IrNi<sub>3</sub>GeSi<sub>3</sub> [Pm, no. 6] by PW91 -> theoretical band gap 0.0 eV
Ga<sub>2</sub>Te<sub>2</sub>ClI, ultrathin sheet, in-plane ε<sub>xx</sub> = ε<sub>yy</sub> = +3% by HSE03 -> theoretical band gap 2.3 eV
CdI2-type nickel dioxide, biaxially strained by -1% in the (0001) plane by GW (G₀W₀@PBE) -> theoretical band gap 1.6 eV
SrRuO3 [I4/mcm], -0.8% biaxial strain in the (001) plane by GGA-PBEsol -> theoretical band gap 0.0 eV; vs experimental value: unstrained SrRuO3 (Pnma): band gap = 0 eV (a metal, no gap)
ordered Ge<sub>0.625</sub>Sn<sub>0.375</sub> [P3m1, no. 156], biaxially strained by -1% in the (11-20) plane by GGA-PBE -> theoretical band gap 0.0 eV
ordered K<sub>1.5</sub>Li<sub>0.5</sub>O [Pn-3m, no. 224], at 4 GPa by WC -> theoretical band gap 1.9 eV
HfSnO<sub>4</sub> [Cmmm, no. 65] by r²SCAN -> theoretical band gap 3.1 eV
ordered Mg<sub>0.5</sub>Zn<sub>0.5</sub>Se [P6<sub>3</sub>mc, no. 186], +3.6% equibiaxial strain in (0001), other strain components zero by PBE0@PBE -> theoretical band gap 3.1 eV
TaNbO<sub>5</sub> [Pmn2<sub>1</sub>, no. 31], biaxially strained by +1.5% in the (010) plane by HSE06@PBE -> theoretical band gap 3.8 eV
ordered WS<sub>1.5</sub>Se<sub>0.5</sub>, ultrathin sheet, in-plane ε<sub>xx</sub> = ε<sub>yy</sub> = +0.75% by HSE -> theoretical band gap 2.3 eV
2H-molybdenum ditelluride, biaxially strained by -0.75% in the (0001) plane by optB88-vdW -> theoretical band gap 0.7 eV; vs experimental value: unstrained MoTe2 (2H, P63/mmc): band gap = 0.88 eV (300 K, infrared measurement at ambient conditions)
ordered Mg<sub>0.5</sub>Zn<sub>0.5</sub>O [P-4m2, no. 115], at 12 GPa by HSE06@PBE -> theoretical band gap 4.1 eV; vs experimental value: Mg0.5Zn0.5O (alloy): band gap = 4.5 eV (film, metastable solid solution)
sodium chloride by GW (G₀W₀@PBE) -> theoretical band gap 8.0 eV; vs experimental value: band gap = 9.1 eV
HgInO2 [P63/mmc] by GGA-PBEsol -> theoretical band gap 0.0 eV
SnPbGeSi<sub>3</sub>N<sub>8</sub> [Pm, no. 6], biaxially strained by +2% in the (001) plane by HSE06@PBE -> theoretical band gap 2.3 eV
Ga<sub>2</sub>Al<sub>2</sub>AsSb<sub>3</sub> [P-4m2, no. 115] by HSE -> theoretical band gap 1.2 eV